Simulation summary

Calculations on Ba2CaO6Se in Fm-3m, no. 225 with HSE06 yield a theoretical bandgap of 4.3 eV.
Calculations on AuCs16Cu15Se16 in C2/m, no. 12 with HSEsol yield a theoretical bandgap of 2.4 eV.
With HSE06, we obtain for InS6Sc3 in I41/amd, no. 141 a theoretical bandgap of 1.8 eV.
With r2SCANh, we obtain for cobalt aluminate (CoAl2O4) in Fd-3m, no. 227 a theoretical bandgap of 4.1 eV. Measurements on CoAl2O4 (Fd-3m) find a band gap of 3.9 eV (powder, nanostructure, diffuse reflectance).